| Compound | Symmetry | System | Theory | Remark | Result | experimental value |
|---|---|---|---|---|---|---|
| trigonal LaLi3As2 | P-3m1, no. 164 | - | SevenNet-l3i5 (machine-learned potential) | without LO-TO splitting | top zone-centre optical mode 352 1/cm | - |
| trigonal Zn2MgS2Te | P3m1, no. 156 | - | PET-MAD-S 1.6+D3(BJ) (machine-learned potential) | - | elastic modulus C44 22.27 GPa; VRH Poisson's ratio 0.315; aggregate compressional wave velocity VP 4.748 km s⁻¹; polycrystalline transverse sound velocity 2.469 km s⁻¹; θD from elastic constants 288.8 K | - |
| orthorhombic TiZnO3 | Pnma, no. 62 | - | r2SCAN | - | computed lowest direct band-gap energy E_dir 2.649 eV | TiZnO3 (R-3): band gap = 3.06 eV |
| orthorhombic MgCa3C8 | Immm, no. 71 | - | PBEsol | doubtful: the cell and its end members may not have kept one structure | ΔE_mix vs. P42/mnm MgC2 and P42/mnm CaC2 30.17 meV atom⁻¹ | - |
| tetragonal Ba4PBiO | I4mm, no. 107 | - | rSCAN | - | hole effective mass mh* harmonically averaged over directions 0.305 mₑ | - |
| rhombohedral TlRbSe | R3m, no. 160 | - | revTPSS | - | computed lowest direct band-gap energy E_dir 1.863 eV | - |
| rhombohedral MnSiO3 | R-3, no. 148 | - | HISS | - | average volume per atom 9.4 Å³ per atom | MnSiO3 (P-1): volume = 11.60 Å³/atom (diffraction) |
| In2BC2 | I4/mmm | - | MS-B86bl | - | average volume per atom 13.7 Å³ per atom | - |
| orthorhombic AlGaB2P4 | Amm2, no. 38 | -2% (001) biaxial strain | PBEsol | - | lowest Γ-point phonon frequency excluding acoustic modes (imaginary reported as negative) 94.89 1/cm | - |
| monoclinic MgAs2O6 | C2/m, no. 12 | - | PBEsol+U | - | computed band gap Eg 2.25 eV | - |
| wolframite NbInO4 | - | - | r2SCAN | - | bulk modulus 182 GPa | bulk modulus = 179 GPa (powder, synchrotron X-ray diffraction under pressure) |
| rhombohedral ZnGeO3 | R-3, no. 148 | at the lattice parameters of ZnSnO3 | r2SCAN | without LO-TO splitting | top zone-centre optical mode 610 1/cm | - |
| orthorhombic Ni4Fe | Immm, no. 71 | +3% (100) biaxial strain | AM05 | - | magnetization M 1.05 μB/atom | unstrained Ni4Fe (fcc, Fm-3m): saturation moment per atom = 1 μB (0 K) |
| WC-type ZrS | P-6m2, no. 187 | +2% (10-10) biaxial strain | PET-OMAD-S (machine-learned potential) | without LO-TO splitting | top zone-centre optical mode 317 1/cm | - |
| LuGe2TaO8 | I-4 | - | B3LYP | - | computed band gap Eg 5.39 eV | - |
| B19 RhMo | - | +1.2% strain applied along the [010] axis | PBEsol | - | average volume per atom 14.3 Å³ per atom | - |
| Y2SbSe | P4/mmm | - | LDA | - | θD from elastic constants 304.6 K | - |
| CuAu-ordered GaCuS2 | - | - | PBEsol | without LO-TO splitting | top zone-centre optical mode 338 1/cm | GaCuS2 (chalcopyrite, I-42d): highest zone-centre phonon = 372 cm⁻¹ (Raman spectroscopy) |
| AuCuZn4 | C2/m | - | vdW-DF3-opt1 | - | DOS near EF (about ±0.2 eV) 0.235 states/eV per atom | - |
| Sc6Ir3RuTl2 | I4mm | - | PBEsol+DMFT | - | largest persistent d-electron local moment in the paramagnet 0.046 Bohr magnetons; largest instantaneous d-shell magnetic moment 1.444 Bohr magnetons; m*/m_band 1.011 | - |
| BaRaSe2 | P4/mmm | 1 + 1 superlattice | PET-MAD-S 1.6+D3(BJ) (machine-learned potential) | - | Hill-averaged shear modulus GH 23.60 GPa; Hill-averaged Young's modulus 58.34 GPa; VRH Poisson's ratio 0.236; aggregate compressional wave velocity VP 3.442 km s⁻¹; polycrystalline transverse sound velocity 2.022 km s⁻¹; θD from elastic constants 199.4 K | - |
| orthorhombic AlLa5 | Cmmm, no. 65 | - | PBEsol | - | bulk modulus 29 GPa | - |
| InGa3BAs5 | R3m | - | r2SCAN+SOC | - | average volume per atom 22.1 Å³ per atom | - |
| Zr2CuAs4 | P-4m2 | -1.5% biaxial strain in the (001) plane | HSE06 | - | DOS near EF (about ±0.2 eV) 0.160 states/eV per atom; E_strain 5.434 meV atom⁻¹; mean in-plane stress (negative in compression) -3.359 GPa | - |